trigonal MgCo8Ru3 in No. 164 / r²SCAN / mass per unit volume 9.05 g/cm^3 / energy relative to the most stable decomposition products 226 meV/atom / E_coh 4.66 eV atom⁻¹ / DOS at the Fermi level 1.01 per eV per atom
monoclinic Ca3O2Br2 in No. 12 / HSE06 / computed band gap 4.77 eV
triclinic Ga2HfO5 in No. 2 / r²SCAN / magnetic moment per atom 0.00 μ_B/atom
triclinic La2Rh3C2 in No. 1, spin polarization neglected / r²SCAN / mass per unit volume 8.52 g/cm^3 / E_coh 6.15 eV atom⁻¹ / DOS at the Fermi level 0.316 per eV per atom
LaMg2H7 in P41212 / r²SCANh / E_f -0.45 eV atom⁻¹
triclinic Gd2Mg2O5 in No. 2 / r²SCAN / mass per unit volume 6.20 g/cm^3 / E_coh 6.06 eV atom⁻¹
monoclinic CuSiO3 in No. 11 / r²SCAN+U / volume 12.3 A^3/atom [observed: CuSiO3 (R-3): volume 15.50 Å³/atom (diffraction)]
Co2Hf2NbN5 in P-3m1 / r²SCAN / E_f -1.00 eV atom⁻¹